{"formula": "Fe3Sn", "sg": "Fm-3m", "case": "neutral vacant Sn site (VSn), calculated in a cell of 32 atoms", "xc": "PBEsol", "D(E) averaged from about 0.4 eV below to about 0.4 eV above E_F [states/eV per atom]": 0.765, "spin polarisation near the Fermi level [%]": -26.38, "total spin magnetic moment of the cell [μ_B]": 54.38, "largest on-site spin moment [μ_B]": 2.654}
{"formula": "Hg2As3I", "sg": "C2/c", "xc": "MS2", "calculated band gap E_g [eV]": 0.80}
{"formula": "MgCd2Zn3O6", "sg": "P3m1", "case": "neutral Mg interstitial, 36-atom cell, from the pure elements", "xc": "PBE+D4", "remark": "doubtful: it includes the strain energy of another functional's geometry", "formation energy [eV]": -1.01}
{"formula": "(100)-oriented ZrTaIr2Si2 surface", "sg": "Pmn2_1", "case": "film 5.8 angstroms in thickness", "xc": "LDA", "WF [eV]": 4.47}
{"formula": "MgSiO3", "sg": "R3c", "xc": "PBEsol", "average volume per atom [Å3/atom]": 8.4, "observed": "MgSiO3 (Pbca): volume = 10.39 Å³/atom (diffraction)"}
{"formula": "Se", "sg": "C2", "xc": "PBE+D3", "calculated band gap E_g [eV]": 1.03, "observed": "Se (grey (trigonal), P3121): band gap = 1.8 eV"}
{"formula": "Mo2Se3Te", "sg": "P3m1", "case": "Al substituting for Mo (next to 6 Se), 1 in 8", "xc": "PBE+D3(BJ)", "cell parameter a [Å]": 3.374, "lattice parameter c [Å]": 12.78, "⟨d⟩ from the doped site to its 6 NNs [Å]": 2.550, "volume change per atom [%]": 1.176}
{"formula": "Pb4HfZr3S12", "sg": "Pm", "xc": "LDA", "harmonic mean of the directional hole effective masses [m_0]": 0.566, "excess enthalpy over a mechanical mixture of Pnma PbZrS3 and Pnma PbHfS3 [meV atom⁻¹]": 0.103}
{"formula": "CaYAsS", "sg": "P4/mmm", "xc": "SevenNet-l3i5 (machine-learned potential)", "bulk modulus [GPa]": 62}
{"formula": "HfTi2", "sg": "C2/m", "xc": "MACE-MPA-0 (machine-learned potential)", "average volume per atom [Å3/atom]": 18.8}
{"formula": "boron arsenide", "sg": "Fmm2", "case": "2D form, 4 ML", "xc": "LDA", "E_vac − E_CBM [eV]": 4.50}
{"formula": "Ti2GaAl", "sg": "Pmmm", "xc": "MACE-MPA-0 (machine-learned potential)", "ΔE_f [eV per atom]": -0.44}
{"formula": "(100)-oriented rutile-type rhodium dioxide surface", "case": "film 11.2 angstroms in thickness", "xc": "PBE", "remark": "doubtful: it includes the strain energy of another functional's geometry", "surface energy [J/m^2]": 1.45}
{"formula": "(010)-oriented FeNiB2 surface", "sg": "Pmn2_1", "case": "film 5.1 angstroms in thickness", "xc": "PBEsol", "remark": "doubtful", "surface energy [J/m^2]": 2.78}
{"formula": "(010)-oriented marcasite-type ruthenium diarsenide surface", "case": "film 12.3 angstroms in thickness", "xc": "HSE06", "calculated direct band gap [eV]": 1.086}
{"formula": "Nb2TeSSe2", "case": "sheet", "xc": "HSE06", "calculated band gap E_g [eV]": 0.00}